ZnCdMgS3 (P1, #1)
functional: DFT-PBEsol
hole effective mass (harmonic mean over directions): 0.441 m_0
Hill shear modulus: 21.97 GPa
VRH Young's modulus: 59.24 GPa
Voigt-Reuss-Hill Poisson ratio ν_VRH: 0.348
polycrystalline longitudinal sound velocity: 5.016 km/s

ZrTiGe (I4/mmm)
functional: DFT-HSE06
average volume per atom: 17.9 Å³ per atom

ZnPbP2 (I-42d), +1% biaxial strain in the (001) plane
functional: r2SCAN+rVV10
average volume per atom: 23.8 Å³ per atom

B2CSe (I-42d)
functional: HLE16
electron band mass: 0.38 m_0

ZrLi2GeN2O2 (Pmm2, #25)
functional: DFT-HSE06
computed bandgap: 2.00 eV

CuAuSrSi2 (I-4m2, #119), uniaxial [001] strain of -0.8%
functional: DFT-HSE06
lowest zone-center optical phonon frequency (negative if imaginary): 71.87 cm-1

CaCdGe (P4/nmm), on the lattice of CaMgGe
functional: DFT-PBEsol
DOS within ~0.2 eV of E_F: 0.210 states/eV per atom

rhombohedral BaTiO3 (R3m)
functional: TPSS
average volume per atom: 12.9 Å³ per atom
experiment: volume 12.83 Å³/atom (diffraction)

Ca4O3 (P-43m, #215)
functional: DFT-PBEsol
heat of formation: -2.39 eV atom⁻¹

C3Si11 (R3m)
functional: PET-OMAD-S (machine-learned potential)
heat of formation: 0.25 eV atom⁻¹

RhWV2 (P4/mmm, #123), cell parameters taken from Ti2WRh
functional: DFT-r2SCAN
remark: doubtful
intraband plasma frequency ω_p (E ∥ c): 3.537 eV
ρλ figure of merit for c-axis transport: 11.11 10⁻¹⁶ Ω m²

B2PSb (R3m, #160), +3% equibiaxial strain in (11-20)
functional: PET-OMat-S (machine-learned potential)
strain energy: 23.73 meV/atom
average in-plane normal stress (+ tensile, − compressive): 8.055 GPa